First-principles data

## Si₄TiW (F222, No. 22), (110) slab, 6.1 Å thick
optB88-vdW results
density of electronic states g(E) within roughly 0.2 eV on either side of the Fermi level: 0.624 states/eV per atom

## zinc-blende boron nitride, (110) slab, 6.4 Å thick
PBE0@PBE results
calculated direct band gap: 4.757 eV
observed: BN (hexagonal layered, P63/mmc): smallest direct gap 6.36 eV (film, 300 K, photocurrent excitation spectroscopy)

## LiI (lithium iodide), slab model of the (110) surface, ~11 Å thick
PBE+D3(BJ)+SOC results
ionization energy: 5.35 eV

## Ge₅Si (Imm2, No. 44)
HSE03 results
calculated band gap E_g: 0.70 eV

## wurtzite magnesium telluride, (101̄0) slab, 15.8 Å thick
HSE06@PBE results
electron affinity χ: 3.05 eV

## Br₃H₂KO (Pc, No. 7)
HSE06@PBE results
calculated band gap E_g: 3.49 eV

## ordered Ga₀.₅Al₀.₅As (R3m, No. 160)
BLYP results
calculated direct band gap: 1.009 eV

## ordered Si₀.₅Ge₀.₅O₂ (Cmmm, No. 65), neutral Ge-site vacancy (V_Ge), 24-atom cell, chemical potentials of the pure elements
MACE-MPA-0+D3(BJ) (machine-learned potential) results
defect formation energy: 10.62 eV

## ordered AlP₀.₅As₀.₅ (Pmn2₁, No. 31)
DFT-PBEsol results
bulk modulus: 79 GPa

## TiSn3O8 (P3m1)
DFT-PBEsol results
m_e*: 0.50 m_e

## bcc iron (Im3̄m, No. 229), (110) slab, 3.9 Å thick
DFT (LDA) results
magnetization M: 2.45 μB per atom

## CHf₄N₃ (R3̄m, No. 166), neutral Hf-site vacancy (V_Hf) (next to 3 C and 3 N), 32-atom supercell
DFT-r2SCAN results
average outward displacement of the defect's nearest neighbors: 0.097 angstrom
greatest distance moved by any host atom: 0.124 angstrom

## NbW2Mo3 (Cmm2)
DFT-PBE results
a: 3.187 angstrom
b: 4.517 angstrom
unit-cell edge length c: 13.55 angstrom
density: 12.74 g/cm³
average nearest-neighbor distance: 2.738 angstrom
shortest nearest-neighbor distance: 2.718 angstrom

## AsGa₄In₂Sb₅ (Pm, No. 6)
DFT-PBEsol results
density of electronic states g(E) within roughly 0.4 eV on either side of the Fermi level: 0.077 states/eV per atom

## CoFe₇ (Im3̄m, No. 229)
DFT (LDA) results
density of electronic states g(E) within roughly 0.4 eV on either side of the Fermi level: 1.089 states/eV per atom
spin polarization ratio near the Fermi energy: 10.96 %
maximum atom-resolved spin moment: 2.154 μB

## CoCuNi₅Pt (I2₁2₁2₁, No. 24)
PET-OMat-S (machine-learned potential) results
bulk modulus: 195 GPa